Simulation summary

We ran SevenNet-0 (machine-learned potential) on Ga2Cd3SnO8 [Cm] and found that its atomic volume is 13.3 Å³/atom.

We ran DFT-LDA on PbCdH4 [P4/mmm] (at 6 GPa) and found that its atomic volume is 10.8 Å³/atom.

We ran PET-OMat-S (machine-learned potential) on WMoRu2Co4 [Amm2] and found that its atomic volume is 12.4 Å³/atom.

When zinc-blende ZnO is calculated with PET-MAD-S 1.6+D3(BJ) (machine-learned potential), the atomic volume is 11.7 Å³/atom. Experimentally, ZnO (P63mc) has a volume of 11.90 Å³/atom (293 K, diffraction).

When ScFe4AlN2 [P-6m2] is calculated with GGA-PBEsol (remark: not the ground state), the atomic volume is 11.0 Å³/atom.

We ran GGA-PBEsol on Pd2NiPtGe4 [Pm] and found that its atomic volume is 15.3 Å³/atom.

We ran CHGNet 0.3.0 (machine-learned potential) on rock-salt NaF and found that its atomic volume is 13.0 Å³/atom. As measured, it has a volume of 12.49 Å³/atom (341 K, diffraction).

We ran DFT-LDA on Cd3ZnTe4 [P-43m] and found that its atomic volume is 31.8 Å³/atom.

When anatase (TiO2) ((001) plane strained biaxially by -3%) is calculated with rigid-ion Morse (force field), the atomic volume is 11.3 Å³/atom. Experimentally, unstrained TiO2 (I41/amd) has a volume of 11.37 Å³/atom (298 K, diffraction).

We ran PET-OMat-S (machine-learned potential) on Cu3AgN [Pm-3m] and found that its atomic volume is 12.2 Å³/atom.

When Pd4Se3S5 [R3] ((10-10) plane strained biaxially by +3%) is calculated with r2SCAN meta-GGA, the atomic volume is 18.9 Å³/atom.

We ran GGA-PBEsol on MgZnO2 [P4/mmm] ((001) plane strained biaxially by +3%) and found that its atomic volume is 9.9 Å³/atom.

We ran GGA-PBE on Cd2SSe [P-4m2] and found that its atomic volume is 27.9 Å³/atom.

When CdZnSeTe [R3m] is calculated with Stillinger-Weber (force field), the atomic volume is 28.1 Å³/atom.

When cubic CaVO3 [Pm-3m] (at 12 GPa) is calculated with DFT-LDA, the atomic volume is 9.9 Å³/atom.

When Pb3Hf2SnO9 [P4/mmm] is calculated with GGA-PBE, the atomic volume is 14.2 Å³/atom.

When CdTiSi2O7 [C2] is calculated with GGA-PBE, the atomic volume is 11.8 Å³/atom.

When klockmannite CuSe ((0001) plane strained biaxially by -1.6%) is calculated with PET-OMat-S (machine-learned potential), the atomic volume is 19.9 Å³/atom. In the lab, unstrained CuSe (P63/mmc) shows a volume of 19.31 Å³/atom (diffraction).

We ran MACE-MPA-0 (machine-learned potential) on Sr2PbGeO6 [P4/mmm] and found that its atomic volume is 13.8 Å³/atom.

We ran SevenNet-l3i5 (machine-learned potential) on Al3Te2S [P-3m1] and found that its atomic volume is 21.8 Å³/atom.

When Zn2SSe [P3m1] is calculated with GGA-PBEsol, the atomic volume is 20.8 Å³/atom.

We ran r2SCAN meta-GGA on Pb2SnTiO6 [R3m] and found that its atomic volume is 13.1 Å³/atom.

We ran PET-OMAD-S (machine-learned potential) on HfZrTiN3 [P3m1] ((0001) plane strained biaxially by +3%) and found that its atomic volume is 11.2 Å³/atom.

We ran r2SCAN meta-GGA on monoclinic BaBiO3 [C2/m] ((010) plane strained biaxially by -2.4%) and found that its atomic volume is 16.1 Å³/atom. Measurements on unstrained BaBiO3 (C2/m) find a volume of 16.51 Å³/atom (diffraction).